Within HSEsol, KV₂O₄(IO₃)₃ [No. 46] is found to have a formation enthalpy of -1.20 eV atom⁻¹.

Within r2SCAN+rVV10, corrected for spin-orbit coupling, Ba2EuSbO6 [Fm-3m] is found to have a formation enthalpy of -2.83 eV atom⁻¹.

Within BEEF-vdW, LuNiC₂ (lutetium nickel carbide) [No. 38] is found to have a formation enthalpy of -0.27 eV atom⁻¹.

cubic strontium titanate [No. 221] was studied in MACE-MPA-0 (a learned potential that was trained on PBE), at its own relaxed structure and not DFT's, where its formation enthalpy equals -3.08 eV atom⁻¹. Experiment gives SrTiO3 (Pm-3m) a formation enthalpy of -3.46 eV/atom.

Within LAK, KV₄O₁₀ (potassium vanadium oxide) [No. 63] is found to have a formation enthalpy of -2.59 eV atom⁻¹.

Ba₂B₆O₉(OH)₄ [No. 4] was studied in DFT-PBE, where its formation enthalpy equals -2.26 eV atom⁻¹.

CaMn2O4 [Pbcm] was studied in B3LYP, where its formation enthalpy equals -2.49 eV atom⁻¹.

chalcopyrite lithium gallium telluride was studied in DFT-r2SCAN, where its formation enthalpy equals -0.74 eV atom⁻¹.

ordoñezite (zinc antimonate) was studied in PBE0, where its formation enthalpy equals -1.46 eV atom⁻¹.

Within DFT-r2SCAN, scheelite-type calcium molybdate is found to have a formation enthalpy of -2.75 eV atom⁻¹. Experiment gives it a formation enthalpy of -1541.4 kJ/mol (single crystal, 298 K).

strontium nitrate (Sr(NO₃)₂) [No. 205] was studied in DFT-r2SCAN, where its formation enthalpy equals -1.17 eV atom⁻¹. Experiment gives it a formation enthalpy of -978.2 kJ/mol (298 K).

Within BEEF-vdW, MnP-type palladium monogermanide is found to have a formation enthalpy of -0.39 eV atom⁻¹.

A15 triniobium aluminide was studied in PBE0, where its formation enthalpy equals -0.26 eV atom⁻¹. As measured, it has a formation enthalpy of -77 kJ/mol, or -0.2 eV/atom (powder, 298 K, Knudsen effusion vapour pressure).

barium zinc oxysulfide (BaZnOS) [No. 63] was studied in DFT-PBE, where its formation enthalpy equals -1.80 eV atom⁻¹.

Sr-122 (SrFe₂As₂) [No. 139] was studied in revPBE+D3, where its formation enthalpy equals -0.59 eV atom⁻¹.

Within DFT (LDA), Th₃Si₂ (thorium silicide) [No. 127] is found to have a formation enthalpy of -0.66 eV atom⁻¹. When it is measured, the formation enthalpy is -279.6 kJ/mol (298 K).